DFT results

LDA gives zinc-blende GaN (space group F-43m) an empirically predicted hardness HV of 15.84 GPa, a longitudinal sound velocity vl (polycrystalline) of 7.657 km/s, a shear sound speed (polycrystalline) of 4.169 km/s and an elastic Debye temperature θD of 613.1 K. In the lab, it shows a Knoop hardness of 1830 kgf/mm² (zincblende). In the lab, GaN (P63mc) shows a transverse speed of sound of 4.44 km/s (from the single-crystal elastic constants) and a Debye temperature of 600 K (298 K). In the lab, GaN (wurtzite, P63mc) shows a longitudinal speed of sound of 8 km/s. PET-OMat-S (machine-learned potential) predicts that kappa-Al2O3 (biaxial ε∥ = -1.2%, (010) plane) has an atomic volume of 9.1 A^3/atom. Experimentally, unstrained Al2O3 (Pna21) has a volume of 9.03 Å³/atom (diffraction). PET-OMat-S (machine-learned potential) predicts that the lead mercury sulfide PbHg4S5 (space group Imm2) (biaxial ε∥ = -2%, (100) plane) has an atomic volume of 28.2 A^3/atom. GGA-PBEsol gives CuSn intermetallic (space group P6/mmm) (biaxial ε∥ = -1.2%, (0001) plane) a unit cell dimension a of 5.284 Å, a c-axis length of 4.631 Å, a theoretical density of 8.108 g/cm3, a mean nearest-neighbour distance of 2.686 Å, a d_min(Sn–first shell) of 2.642 Å and a longest Sn–neighbour distance in the first coordination sphere of 3.051 Å. WC gives PbGe2SnTe5 (space group P3m1) (at a pressure of 2 GPa) a calculated band gap Eg of 0.00 eV. LDA gives ordered In0.8Al0.2N (space group I4/mmm) an effective mass of electrons of 0.11 m_e. PET-OMat-S (machine-learned potential) gives RhCuAl4 intermetallic (space group Cmmm) an atomic volume of 16.7 A^3/atom. GLLB-SC predicts that the tin zirconium nitride SnZr2N4 (space group Imma) has a hole effective mass mh* harmonically averaged over directions of 0.706 m_e. LDA predicts that cubic diamond (C) (-2% [001] uniaxial strain) has an atomic volume of 5.4 A^3/atom. Measurements on unstrained C (Fd-3m) find a volume of 5.67 Å³/atom (diffraction). PBE+U gives the lutetium gadolinium ruthenium carbide LuGdRu2C4 (space group Pmma) a maximum local spin moment of 6.880 μB. GGA-PBEsol predicts that wurtzite InN (space group P63mc) (-1% uniaxial strain along [0001]) has an elastic strain energy of 0.924 meV/atom and a uniaxial stress σ (positive in tension) of -1.689 GPa. r²SCAN gives CsCl-type MgRh (space group Pm-3m) an atomic volume of 14.7 A^3/atom. Experiment gives it a volume of 14.88 Å³/atom (diffraction). MACE-MPA-0 (machine-learned potential) gives Ta3Al5 (space group Pmmm) (+2.4% biaxial strain in the (010) plane) an atomic volume of 16.5 A^3/atom. PET-OMAD-S (machine-learned potential) predicts that CsGaS2-mC16 (biaxial ε∥ = -2.4%, (001) plane) has an atomic volume of 29.1 A^3/atom. When unstrained CsGaS2 (C2/c) is measured, the volume is 30.83 Å³/atom (diffraction). optB86b-vdW predicts that ordered Sn0.25Ge0.75Te0.25Se0.75 (space group Pm) (+2.4% (001) biaxial strain, out-of-plane dimension fixed) has a hole effective mass mh* harmonically averaged over directions of 0.507 m_e. HSE06@PBE gives beta-NaS (space group P6_3/mmc) (biaxial ε∥ = -1.5%, (11-20) plane) a calculated band gap Eg of 2.37 eV. LDA predicts that a sheet of W2Se3Te (remark: doubtful) has an ionisation energy of 4.85 eV. GW (G₀W₀@PBE) gives cubic SrF2 (space group Fm-3m) a calculated band gap Eg of 10.22 eV. LDA predicts that NaLaAl2Ge2 (space group Pmm2) has an electronic density of states near the Fermi level (within about 0.2 eV) of 0.376 states/eV per atom. MACE-MPA-0+D3(BJ) (machine-learned potential) gives wurtzite CdS (space group P6_3mc) an atomic volume of 25.3 A^3/atom. As measured, it has a volume of 25.12 Å³/atom (diffraction). GGA-PBE predicts that Na2CaOF2 (space group P4/mmm) (uniaxial strain ∥ [001]: +1%, transverse dimensions constant) has a mean nearest-neighbour distance of 2.320 Å, a d_min(Ca–first shell) of 2.320 Å and a longest Ca–neighbour distance in the first coordination sphere of 2.355 Å. optB88-vdW gives Li2RhInO4 (space group P-3m1) an atomic volume of 12.8 A^3/atom. GGA-PBEsol gives D03 TaW3 an electronic density of states near the Fermi level (within about 0.2 eV) of 0.388 states/eV per atom and an average electron speed at the Fermi level of 7.772 10⁵ m/s. MS2 predicts that the silver gold telluride AgAuTe (space group Cmcm) (remark: doubtful: it includes the strain energy of another functional's geometry) has an E_form of 0.06 eV/atom. PET-OMat-S (machine-learned potential) predicts that ErScAuGa intermetallic (space group F-43m) has a longitudinal sound velocity vl (polycrystalline) of 3.423 km/s, a shear sound speed (polycrystalline) of 1.498 km/s and an elastic Debye temperature θD of 181.8 K. GGA-PBE gives RhCoPt2 (space group C2/m) (-2% uniaxial strain along [001]) an electronic density of states near the Fermi level (within about 0.2 eV) of 1.372 states/eV per atom, an average electron speed at the Fermi level of 3.079 10⁵ m/s, a spin polarization near EF of -16.39 % and a maximum local spin moment of 1.980 μB. GGA-PBEsol gives the gallium aluminum phosphide Ga5AlP6 (space group C222) (biaxial ε∥ = -2.4%, (001) plane) a static dielectric constant ε0 of 12.1. PBE0@PBE predicts that BaSrHf2O6 (space group P4/mmm) has a calculated direct band gap of 6.240 eV. PET-OMAD-S (machine-learned potential) predicts that Sn4Ge9Pb3 (space group P3m1) (remark: without LO-TO splitting) has a highest phonon wavenumber at q = 0 (without LO–TO splitting) of 250 1/cm. GGA-PBE predicts that MoTi intermetallic (space group Pm-3m) (fixed NbTi cell) has an electronic density of states near the Fermi level (within about 0.2 eV) of 1.921 states/eV per atom, an average electron speed at the Fermi level of 3.898 10⁵ m/s, a Hill-averaged shear modulus GH of 7.16 GPa, an isotropic Young's modulus in the Voigt–Reuss–Hill (VRH) scheme of 21.05 GPa, a C11 of 147.0 GPa and a C12 of 100.6 GPa. RPBE predicts that TiCo2Al intermetallic (space group P4/mmm) has a net spin moment of 0.25 μB/atom. Experimentally, TiCo2Al (L2_1, Fm-3m) has a saturation moment per atom of 0.177 μB. GGA-PBEsol predicts that PbSc2ZrO6 (space group P21/c) has a calculated direct band gap of 0.715 eV.